Simulation summary

RhCd2 (P4/mmm, no. 123)
functional: DFT-PBEsol
remark: without LO-TO splitting
ω_max(Γ): 229 cm^-1

HfSiC2 (P6_3mc, no. 186)
functional: DFT-PBE
remark: without LO-TO splitting
ω_max(Γ): 800 cm^-1

Al2AsSb (Pmn2_1, no. 31)
functional: DFT-PBEsol
remark: without LO-TO splitting
ω_max(Γ): 359 cm^-1

Mn6Pt5Cu (Pmmm)
functional: PET-OMat-S (machine-learned potential)
remark: without LO-TO splitting
ω_max(Γ): 249 cm^-1

FeCo2 (I4/mmm)
functional: DFT-PBE
remark: without LO-TO splitting
ω_max(Γ): 262 cm^-1

6H-BTO
functional: rigid-ion Morse (force field)
remark: without LO-TO splitting
ω_max(Γ): 820 cm^-1
observed: BaTiO3 (P4mm): highest zone-centre phonon = 519 cm⁻¹ (polycrystal, Raman)

MgZn2O3 (P3m1), +1.5% biaxial strain in the (0001) plane
functional: rigid-ion Morse (force field)
remark: without LO-TO splitting
ω_max(Γ): 669 cm^-1

MgPdO2 (R-3m, no. 166)
functional: MACE-MPA-0 (machine-learned potential)
remark: without LO-TO splitting
ω_max(Γ): 420 cm^-1